First-principles data

SrCaCo2N2 (P-4m2)
functional: HSE06
calculated band-gap energy: 0.67 eV

CsRbGa2TaO5(AsO4) (P212121)
functional: DD-r2SCANH with spin-orbit coupling
lowest direct band-to-band transition energy minus band gap in DD-r2SCANH: 0.00 eV

YPdSi2 (Cmcm), (170) surface
functional: r2SCAN+rVV10
specific surface energy: 1.48 J m⁻²

MoO3 (P4mm)
functional: r2SCAN+rVV10
heat of formation: -2.04 eV per atom
experiment: MoO3 (MoO3 type, Pnma): formation enthalpy -745.6 kJ/mol (298 K)

CsSrAsSe4 (P21)
functional: Boltzmann equation in r2SCAN+rVV10
relative coherence contribution to the lattice thermal conductivity at 300 K (dispersion-corrected r2SCAN): 25 %
lattice thermal conductivity anisotropy ratio κ_max/κ_min at 300 K (BTE, r2SCAN): 1.68
300 K lattice thermal conductivity (LTC) in the lowest-κ direction from r2SCAN Boltzmann transport calculations: 0.38 W/(m·K)
mean relative phonon linewidth at 300 K (dispersion-corrected r2SCAN): 4.2 %
directionally averaged lattice thermal conductivity κ_L at 300 K from the r2SCAN phonon BTE: 0.49 W/(m·K)

TlPb2LaSnSe5 (R3m)
functional: r²SCAN
heat of formation: -1.00 eV per atom

NaAlSn5 (P1), temperature: 900, carriers: holes, doping: 19
functional: r²SCAN
polar optical phonon scattering rate of holes in the pure crystal at 900 K: 68.4 per ps
hole deformation potential: 1.7 eV
AMSET input high-frequency relative permittivity: 16.5

BaSr2GaO4F (I4/mcm)
functional: HSE06
lattice thermal conductivity κ_a at 300 K (Boltzmann transport, HSE06 hybrid functional): 2.26 W/(m·K)
BTE-calculated LTC along the b axis at 300 K using HSE06: 2.26 W/(m·K)
c-axis lattice thermal conductivity at 300 K from the Boltzmann transport equation with HSE06: 2.49 W/(m·K)
phonon mean-free-path at a normalised accumulated thermal conductivity of 0.5 at 300 K (Peierls–Boltzmann equation, HSE06): 11.8 nm
Tr(κ_L)/3 of the isotope-pure crystal at 300 K from the phonon Boltzmann equation with HSE06: 2.34 W/(m·K)
proportion of heat-carrying phonon scattering due to 4-phonon interactions at 300 K (Peierls-Boltzmann equation, HSE06 hybrid functional): 11.0 %

YHf3N5 (Cmcm)
functional: r²SCAN
shear modulus of elasticity: 133 GPa
E-modulus: 334 GPa

CdTeO3 (Pnma), temperature: 300
functional: Boltzmann equation in PET-MAD, on a structure that the potential relaxed and DFT didn't
MLIP-BTE ⟨κ_lat⟩ at 300 K: 0.83 W/(m·K)
lattice thermal conductivity along the most conductive direction at 300 K from the Boltzmann transport equation with a machine-learned potential: 1.01 W/(m·K)
lowest principal lattice thermal conductivity (LTC) at 300 K from a phonon BTE calculation with a machine learning potential (MLP): 0.70 W/(m·K)
κ_L anisotropy (max/min) at 300 K from the phonon BTE with an ML potential: 1.43
average isotopically pure lattice thermal conductivity at 300 K (BTE, machine-learning potential): 0.83 W/(m·K)
mean frequency-normalised phonon linewidth at 300 K from MLIP-based Boltzmann transport: 6.84 %

Mg4GeTe5 (R-3m), carriers: holes, per-atom: 0.1
functional: r²SCAN
r2SCAN-calculated critical temperature for superconductivity at a hole doping level of 0.1 per atom: 0.4 K
superconducting T_c from an anisotropic r2SCAN calculation at a hole concentration of 0.1 per atom: 0.5 K
e-ph coupling parameter for 0.1 doped holes per atom using the r²SCAN functional: 0.41
Allen–Dynes log-average phonon frequency (0.1 holes/atom, r2SCAN): 10.0 meV

Mn2FeC (P21/c), (100) surface plane
functional: r²SCAN
specific surface energy: 1.84 J m⁻²

Fe5Pd7Se8 (Pm)
functional: r²SCAN
atomic volume: 16.6 Å3/atom

CaC5 (C2/m), non-spin-polarized
functional: r²SCAN
heat of formation: -0.04 eV per atom

Ni4AlSi3 (R3), wavelength: 1240, thickness: 10
functional: r2SCAN, from the optical spectrum
Drude plasma energy ħω_p: 3.14 eV

marcasite-type RuSb2
functional: r²SCAN
calculated band-gap energy: 0.15 eV
experiment: band gap 0.3 eV (powder, 300 K, thermal activation of conductivity)

Al4B6O15 (R3), (02-21) surface plane
functional: r²SCAN
specific surface energy: 1.20 J m⁻²

chalcopyrite ZnGeN2, temperature: 300, grain: 20
functional: r²SCAN
r2SCAN Boltzmann-transport lattice thermal conductivity κ_l along the best-conducting direction at 300 K: 69.22 W/(m·K)
directionally averaged lattice thermal conductivity κ_l at 300 K for a monoisotopic composition (Peierls–Boltzmann equation, r2SCAN): 70.05 W/(m·K)
4-phonon to total scattering rate ratio for heat-carrying modes (phonon BTE, r2SCAN, 300 K): 3.5 %
cutoff MFP giving half of the total lattice thermal conductivity at 300 K by the BTE with the r2SCAN meta-GGA: 314.0 nm
phononic thermal conductivity κ_ph parallel to the crystallographic a axis at 300 K from the BTE at the r2SCAN level: 61.57 W/(m·K)
κ_lat,b (300 K, BTE, r2SCAN): 61.57 W/(m·K)

Hf2TiNb3O9N3 (P21)
functional: HSE06
remark: without LO-TO splitting
top zone-centre optical mode: 827 cm⁻¹

Ag2AuGe2Si3P6 (Cm), (10-1) surface plane
functional: r²SCAN
remark: may be polar
specific surface energy: 1.01 J m⁻²

Cu2GaAlO4 (C2/m)
functional: HSE06
calculated band-gap energy: 2.96 eV
experiment: CuAl0.5Ga0.5O2 (alloy, R-3m): band gap 2.84 eV (optical absorption)

Sr2Al (C2/m), (201) surface plane
functional: r²SCAN
specific surface energy: 0.43 J m⁻²

GeSe2 (Fdd2)
functional: r2SCAN+rVV10
atomic volume: 29.2 Å3/atom

Ca3LaHfTaO9 (P21/c)
functional: HSE06
calculated band-gap energy: 5.14 eV

Nb5MoInSn (Pmm2)
functional: r²SCAN
atomic volume: 18.3 Å3/atom

Si26C27P (F-43m)
functional: r²SCAN
TDDFT reflectance at 58.4 nm: 44.8 %
TDDFT reflectance at 30.4 nm: 0.81 %
inverse absorption coefficient α⁻¹ at 58.4 nm from time-dependent density functional theory: 9.5 nm
inverse absorption coefficient α⁻¹ at 30.4 nm from time-dependent density functional theory: 48.9 nm

Pd4S (P-421c)
functional: r2SCAN, from the optical spectrum
Drude plasma energy ħω_p: 2.66 eV

KCrF3 (Pnma)
functional: r²SCAN
maximum zone-center phonon frequency without the nonanalytic correction: 517 cm⁻¹

Sc4Co2Cd2In3 (P2/m)
functional: r²SCAN
density: 6.44 g cm⁻³
signed distance to the hull of all other phases (positive above): 35 meV atom⁻¹
cohesion energy: 3.54 eV per atom
Fermi-level density of states: 0.57 per eV per atom

KMoO3 (Pm-3m)
functional: r²SCAN
site magnetic moment (max.): 0.08 μB
J_s: 0.03 T
magnitude of the spin polarization at the Fermi level: 4 %

Cd2Se3S (Pc)
functional: r2SCAN+rVV10
bulk modulus K: 63 GPa

NaIO3 (Pnma)
functional: HSE06
calculated band-gap energy: 5.11 eV